Q: What does rSCAN give for the (110) surface of Li2CuGe in F-43m (8.5 Å film)?
A: The density of electronic states g(E) within roughly 0.2 eV on either side of the Fermi level is 0.373 states/eV per atom.

Q: What does DFT-PBEsol give for Co3Au in Pm-3m?
A: The density of electronic states g(E) within roughly 0.2 eV on either side of the Fermi level is 1.060 states/eV per atom, the average band velocity magnitude at EF is 3.450 10⁵ m/s, the degree of spin polarisation around EF is -74.49 % and the maximum local spin moment is 1.683 Bohr magnetons.

Task: estimate the PBE+D3(BJ) result for NbSnSe2Te2 in P2/m.
Answer: density of electronic states g(E) within roughly 0.2 eV on either side of the Fermi level 0.424 states/eV per atom

Task: estimate the DFT (LDA) result for a (110)-oriented slab of WO2 (roughly 10 Å in thickness, outermost O sites occupied by Se).
Answer: density of electronic states g(E) within roughly 0.2 eV on either side of the Fermi level 0.408 states/eV per atom

Task: estimate the rev-vdW-DF2 result for a (100)-oriented TaNbRu2 surface in P2/m (13.5 Å slab).
Answer: density of electronic states g(E) within roughly 0.2 eV on either side of the Fermi level 0.602 states/eV per atom

Q: What does DFT-PBE give for a (110)-oriented MnFe2Ni surface in Pmmm (4.1 Å slab)?
A: The density of electronic states g(E) within roughly 0.2 eV on either side of the Fermi level is 1.128 states/eV per atom, the degree of spin polarisation around EF is -68.44 % and the maximum local spin moment is 3.615 Bohr magnetons.

Q: What does DFT-PBEsol give for WGe2 in I4/mmm?
A: The density of electronic states g(E) within roughly 0.2 eV on either side of the Fermi level is 0.281 states/eV per atom and the average band velocity magnitude at EF is 4.631 10⁵ m/s.

Task: estimate the DFT-r2SCAN result for a (11-20)-oriented WC-type NbN surface (5.9 Å slab).
Answer: density of electronic states g(E) within roughly 0.2 eV on either side of the Fermi level 0.574 states/eV per atom

Q: What does PBE+rVV10L give for a (100)-oriented HfTiN surface in Pmn2_1 (7.9 Å slab)?
A: The density of electronic states g(E) within roughly 0.2 eV on either side of the Fermi level is 0.855 states/eV per atom.

Task: estimate the DFT-r2SCAN result for a (110)-oriented slab of Cu (roughly 11 Å in thickness, outermost Cu sites occupied by Ag).
Answer: density of electronic states g(E) within roughly 0.2 eV on either side of the Fermi level 0.284 states/eV per atom

Measurements on SrMn2As2 (trigonal CaAl2Si2-type, P-3m1) find an ordered moment of 3.6 μB (for Mn, neutron diffraction).
Task: estimate the DFT-PBE result for SrMn2As2 in P-3m1 (remark: not the ground state).
Answer: density of electronic states g(E) within roughly 0.2 eV on either side of the Fermi level 0.737 states/eV per atom, degree of spin polarisation around EF -13.06 % and maximum local spin moment 2.813 Bohr magnetons

Q: What does DFT-r2SCAN give for a (11-20)-oriented Nb2CP surface in P6_3/mmc (4.9 Å slab)?
A: The density of electronic states g(E) within roughly 0.2 eV on either side of the Fermi level is 0.484 states/eV per atom.

Task: estimate the WC result for a (100)-oriented MgZn surface in Pmmn (9.3 Å slab) (remark: doubtful).
Answer: density of electronic states g(E) within roughly 0.2 eV on either side of the Fermi level 0.323 states/eV per atom

Q: What does DFT-r2SCAN give for a (001)-oriented B1 YAs surface (8.7 Å slab) (remark: doubtful)?
A: The density of electronic states g(E) within roughly 0.2 eV on either side of the Fermi level is 0.037 states/eV per atom.

Task: estimate the DFT-PBE result for ZrBrCl in P4/nmm.
Answer: density of electronic states g(E) within roughly 0.2 eV on either side of the Fermi level 1.577 states/eV per atom

Q: What does vdW-DF2 give for a (010)-oriented WMoO5 surface in Amm2 (9.3 Å slab)?
A: The density of electronic states g(E) within roughly 0.2 eV on either side of the Fermi level is 0.324 states/eV per atom.

Q: What does DFT-PBE give for a (11-20)-oriented TiNbCN surface in R3m (7.7 Å slab)?
A: The density of electronic states g(E) within roughly 0.2 eV on either side of the Fermi level is 0.462 states/eV per atom.

Task: estimate the DFT-PBE result for a (010)-oriented Ti5Nb surface in Cm (8.5 Å slab).
Answer: density of electronic states g(E) within roughly 0.2 eV on either side of the Fermi level 1.440 states/eV per atom

Q: What does DFT-PBE give for MgSb2 in P2_1/m?
A: The density of electronic states g(E) within roughly 0.2 eV on either side of the Fermi level is 0.323 states/eV per atom.

Q: What does DFT-r2SCAN give for a (001)-oriented B20 CrSi surface (6.8 Å slab) (remark: doubtful)?
A: The density of electronic states g(E) within roughly 0.2 eV on either side of the Fermi level is 0.802 states/eV per atom.

Q: What does DFT-PBE give for an atomically thin sheet of ZrTiSn2Se8 in P2/m (2L)?
A: The density of electronic states g(E) within roughly 0.2 eV on either side of the Fermi level is 0.241 states/eV per atom.

Q: What does DFT-PBE give for TiMoAl6 in C2/m?
A: The density of electronic states g(E) within roughly 0.2 eV on either side of the Fermi level is 0.254 states/eV per atom, the shear modulus (VRH average) is 96.73 GPa, the E_VRH is 229.8 GPa, the Poisson's ratio νH in the Hill approximation is 0.188, the polycrystalline longitudinal elastic wave velocity vl is 7.823 km/s and the transverse wave speed cT in a polycrystalline solid is 4.851 km/s.

Task: estimate the r2SCAN+rVV10 result for a (111) film of Fe3Ga (about 8 Å thick, with Mn for the outermost Fe).
Answer: density of electronic states g(E) within roughly 0.2 eV on either side of the Fermi level 0.646 states/eV per atom, degree of spin polarisation around EF -47.62 % and maximum local spin moment 3.655 Bohr magnetons

Task: estimate the DFT-PBEsol result for a (110)-oriented Fe5CoNi4 surface in P2/m (6.4 Å slab).
Answer: density of electronic states g(E) within roughly 0.2 eV on either side of the Fermi level 0.982 states/eV per atom, degree of spin polarisation around EF -60.60 % and maximum local spin moment 2.884 Bohr magnetons

Task: estimate the r2SCAN+rVV10 result for CrN in P-6m2.
Answer: density of electronic states g(E) within roughly 0.2 eV on either side of the Fermi level 0.700 states/eV per atom and average band velocity magnitude at EF 3.337 10⁵ m/s

Q: What does DFT-PBE give for a (10-10) film of Ta2C (about 11 Å thick, with W for the outermost Ta)?
A: The density of electronic states g(E) within roughly 0.2 eV on either side of the Fermi level is 0.573 states/eV per atom.

Q: What does vdW-DF-cx give for the (100) surface of TaNbCTe in Imm2 (9.6 Å film)?
A: The density of electronic states g(E) within roughly 0.2 eV on either side of the Fermi level is 0.501 states/eV per atom.

Q: What does DFT-PBEsol give for a (111)-oriented slab of Rh (roughly 11 Å in thickness, outermost Rh sites occupied by Pt)?
A: The density of electronic states g(E) within roughly 0.2 eV on either side of the Fermi level is 1.234 states/eV per atom.

Q: What does DFT-r2SCAN give for a (110)-oriented TiWRh2 surface in P4/mmm (7.9 Å slab)?
A: The density of electronic states g(E) within roughly 0.2 eV on either side of the Fermi level is 0.847 states/eV per atom.

Task: estimate the DFT-PBEsol result for TlGaPAs in P3m1 (remark: doubtful).
Answer: density of electronic states g(E) within roughly 0.2 eV on either side of the Fermi level 0.044 states/eV per atom

Task: estimate the DFT-r2SCAN result for TiTaGe2Si2 in F222.
Answer: density of electronic states g(E) within roughly 0.2 eV on either side of the Fermi level 0.274 states/eV per atom

Q: What does DFT-PBEsol give for InGaNSb in Cm (remark: doubtful)?
A: The density of electronic states g(E) within roughly 0.2 eV on either side of the Fermi level is 0.258 states/eV per atom.